Simulation summary

Formula; Symmetry; Case; Functional; Remark; V/N [A^3/atom]; observed
CsAgTe; P-6m2; -; DFT-PBEsol; -; 36.0; -
GaAl5P3Sb3; Pmm2; -; DFT-PBEsol; -; 24.4; -
NiGaGe; P4/nmm; -; DFT-PBEsol; -; 14.4; -
NiCoSe2; R-3m; -; AM05; -; 17.0; -
InScAlN3; C2/m; -; DFT-r2SCAN; -; 10.8; -
L10 manganese aluminum; -; uniaxially strained by +0.5% along [100]; HISS; doubtful; 16.4; -
KCuO; Cmcm; -; DFT-PBEsol; -; 21.0; KCuO (I-4m2): volume = 19.82 Å³/atom (diffraction)
HfZn3; P4/mmm; -; DFT-r2SCAN; -; 15.8; -
Ba2Sb; I4/mmm; -; r2SCAN+SOC; -; 43.7; -
Ca2Zn2Al; Immm; -; DFT-PBEsol; -; 22.3; -
AuAg2; C2/m; (001) plane strained biaxially by -1.5%; DFT-r2SCAN; -; 17.2; -
Hg5S3Te2; R3m; -; DFT-PBEsol; -; 28.8; -